Computed values

| Compound | Symmetry | Functional | Result | measured |
|---|---|---|---|---|
| Rb2NiP2 | Cmcm | r2SCAN+rVV10 | density 3.70 g/cc; energy above the convex hull of competing phases -53 meV atom⁻¹; crystal binding energy relative to isolated atoms 3.30 eV atom⁻¹ | - |
| NaBa2LuO2(O2)2 | C2 | DFT-r2SCAN | density 6.09 g/cc; energy above the convex hull of competing phases 119 meV atom⁻¹; crystal binding energy relative to isolated atoms 5.01 eV atom⁻¹ | - |
| cesium cadmium nickel fluoride (Cs2CdNiF6) | Fm-3m | r2SCAN+U | maximum atomic magnetic moment μ_max 1.76 μ_B; volume magnetization μ0M 0.00 T; energy by which FM order is favored over the best competing order -3 meV per magnetic atom | - |
| barium iodide (BaI2) | P4/nmm | r2SCAN+rVV10 | atomic volume 43.2 Å³/atom | BaI2 (Pnma): volume = 42.18 Å³/atom (diffraction) |
| intermetallic Tm5Ag12In3 | R-3m | DFT-PBE | bulk modulus B 80 GPa | - |
| manganese cobalt tin silicide (Mn2Co4SnSi) | P4/mmm | DFT-PBE | density 8.32 g/cc; energy above the convex hull of competing phases 17 meV atom⁻¹; crystal binding energy relative to isolated atoms 4.69 eV atom⁻¹; density of states at the Fermi level 0.34 per eV per atom | - |
| C3H6S3 | Pmn21 | r2SCAN+D4 | density 1.68 g/cc; energy above the convex hull of competing phases 106 meV atom⁻¹ | - |
| rubidium gold phosphide (RbAu3P6) | P2/m | DFT-r2SCAN | G 16 GPa; Young's modulus E 40 GPa | - |
| TmZrPd4Sn2 | P4/mmm | DFT-PBE | density 10.23 g/cc; density of states at the Fermi level 0.45 per eV per atom | - |
| Li2AgNbO4 | Cmcm | DFT-r2SCAN | density 4.39 g/cc; crystal binding energy relative to isolated atoms 5.12 eV atom⁻¹ | - |
| Ba3In2S5Cl2 | Amm2 | DFT-HSE06 | theoretical Eg^dir 2.76 eV | - |
| tungsten oxide (WO3) | R3c | optB86b-vdW | density 7.31 g/cc | WO3 (P21/c): density = 7.16 g/cm³ |